[PBEsol] Mn2Al3Ga3 (space group Cmm2): volume = 14 Å³ per atom
[r2SCAN] BaTiS4 (space group #15), -1% (100) biaxial strain: volume = 28 Å³ per atom
[r2SCAN] PbCd2Se2Te (space group #71): volume = 27 Å³ per atom
[MACE-MPA-0 (machine-learned potential)] U3Fe2NiAl3 (space group #189): volume = 17 Å³ per atom
[PBEsol] Ba2LaTaO6 (space group C2/m): volume = 16 Å³ per atom
[vdW-DF-cx] FePt (space group Pm-3m) (remark: not the ground state): volume = 14 Å³ per atom [experiment: FePt (P4/mmm): volume 13.70 Å³/atom (diffraction)]
[rVV10] HfPd2Se6 (space group C2/m), +2% biaxial strain in the (010) plane: volume = 25 Å³ per atom
[PET-OMat-S (machine-learned potential)] Cd3Hg2S4Se (space group I-4m2): volume = 27 Å³ per atom